First-principles data

- cubic Gd3AlC in Pm-3m, +1% (001) biaxial strain, out-of-plane dimension fixed: DFT-LDA magnetization M 4.25 μB per atom
- rutile TiO2, biaxially strained by -3% in the (001) plane: PET-MAD-S 1.6 (machine-learned potential) strain energy 22.70 meV/atom, average of the two in-plane principal stresses (tension taken as positive) -12.24 GPa
- rhombohedral MgTiO3 in R3m: MACE-MPA-0 (machine-learned potential) (remark: without LO-TO splitting) top zone-centre optical mode 707 cm-1; vs measured: MgTiO3 (R-3): highest zone-centre phonon 714 cm⁻¹ (powder, 293 K, Raman spectroscopy)
- cubic V6CuNi in Pm-3: optB88-vdW VRH Poisson's ratio 0.305, longitudinal wave velocity of the polycrystalline aggregate 6.740 km/s, polycrystalline shear wave velocity 3.568 km/s, θ_D from the mean sound velocity 506.9 K
- B2 AgF, biaxially strained by -1% in the (001) plane: PET-OMat-S (machine-learned potential) (remark: without LO-TO splitting) top zone-centre optical mode 135 cm-1; vs measured: unstrained AgF (NaCl structure, Fm-3m): zone-centre TO phonon 5.1 THz, or 170 cm⁻¹
- rhombohedral Li2TaNbSe6 in R3: DFT (PBEsol) computed E_g (direct) 0.722 eV
- cubic BaTiO3, under 1.5 GPa pressure: DFT (PBE) conduction-band effective mass 0.60 m0; vs measured: BaTiO3 (P4mm): electron mass 6.5 m_e (n-type)
- orthorhombic MgCdSSe in Pmm2: PET-OMAD-S (machine-learned potential) V/N 25.3 A^3/atom
- VMoN2 in P-6m2: WC DOS within ~0.2 eV of E_F 0.478 states/eV per atom, avg. Fermi velocity v_F 4.203 10⁵ m/s
- calcite-type ScBO3, under 6 GPa pressure: DFT (PBE) computed E_g (direct) 4.285 eV
- cubic antiperovskite MgCNi3, under 12 GPa pressure: DFT (PBEsol) V/N 10.2 A^3/atom
- Zr5Al2C3 in R-3m, +3% uniaxial strain along [11-20]: r2SCAN meta-GGA V/N 16.9 A^3/atom
- Mo4S3Se5 in P3m1, +0.8% biaxial strain in the (0001) plane: PBE+D3(BJ) V/N 19.0 A^3/atom
- monoclinic CoNi3SiV3 in Pm: MACE-MPA-0 (machine-learned potential) bulk modulus B_0 187 GPa
- IrCu in Cmmm: DFT-LDA DOS within ~0.2 eV of E_F 0.953 states/eV per atom, avg. Fermi velocity v_F 4.332 10⁵ m/s
- trigonal Mg3CdZn2Se6 in P3m1: MACE-MPA-0+D3(BJ) (machine-learned potential) V/N 25.4 A^3/atom
- monoclinic SnSiO4 in C2, under uniaxial strain of +1% in the [100] direction: PET-OMat-S (machine-learned potential) V/N 18.9 A^3/atom
- Rb2Mg5Sn3 in I4/mmm: DFT (PBEsol) mass density 3.648 g cm⁻³, nearest-neighbor distance averaged over all atoms 3.105 Å, a-axis length 4.992 Å, c lattice constant 23.70 Å, average distance from the Rb site to its 9 nearest neighbors 3.816 Å
- GeTe, freestanding sheet, strained +1.5% along both in-plane axes: RPBE VBM depth below vacuum 4.46 eV
- α-cristobalite GaPO4, under uniaxial strain of +0.8% in the [010] direction: DFT (PBEsol) longest center-to-vertex distance in the P coordination polyhedron 1.543 Å, mean lateral strain ε_lat -0.161 %
- hexagonal YFe3GaBi in P-6m2, under uniaxial strain of +1.5% in the [1-100] direction: DFT (PBEsol) DOS within ~0.4 eV of E_F 0.667 states/eV per atom, highest spin moment of any atom 2.095 μ_B, strain energy 1.613 meV/atom, longitudinal stress in uniaxial tension (+) or compression (−) 2.089 GPa
- trigonal HfZrNbN3 in P3m1, biaxially strained by +1.2% in the (10-10) plane: DFT (PBE) DOS within ~0.4 eV of E_F 0.392 states/eV per atom, strain energy 4.540 meV/atom, average of the two in-plane principal stresses (tension taken as positive) 5.245 GPa
- cubic TbCd2Ga in Fm-3m: MACE-MPA-0 (machine-learned potential) enthalpy of formation -0.20 eV/atom
- tetragonal RuNiGe2 in P4/mmm: r2SCAN meta-GGA enthalpy of formation -0.06 eV/atom
- TaHf3C3Sn in P3m1, at 6 GPa: DFT (PBEsol) DOS within ~0.2 eV of E_F 0.456 states/eV per atom
- PtCo2Ni in P3m1, -2.4% uniaxial strain along [1-100]: DFT (PBEsol) a-axis length 2.556 Å, c lattice constant 8.176 Å, mass density 13.12 g cm⁻³, nearest-neighbor distance averaged over all atoms 2.444 Å, distance from nickel to the closest atom in its first coordination shell 2.429 Å, longest center-to-vertex distance in the Ni coordination polyhedron 2.663 Å
- tetragonal Pb2GaNbO6 in P4/mmm: MACE-MPA-0 (machine-learned potential) V/N 13.2 A^3/atom
- fcc Au: DFT (PBE) V/N 17.8 A^3/atom; vs measured: volume 16.88 Å³/atom (293 K, diffraction)
- rhombohedral Sn3SiO8 in R-3, under uniaxial strain of +2% in the [11-20] direction: mBJ (remark: doubtful) directional harmonic mean hole mass ⟨1/m_h*⟩⁻¹ 2.148 m0
- hexagonal InTe in P-6m2: PBEsol+D3(BJ) V/N 32.5 A^3/atom; vs measured: InTe (Fm-3m): volume 29.22 Å³/atom (diffraction)
- orthorhombic TiTaNbN3 in Pmm2, under uniaxial strain of +2% in the [001] direction: PW91 computed band gap 0.00 eV
- tetragonal Cd3Al in I4/mmm, under 8 GPa pressure: DFT (PBEsol) DOS within ~0.2 eV of E_F 0.323 states/eV per atom, avg. Fermi velocity v_F 14.20 10⁵ m/s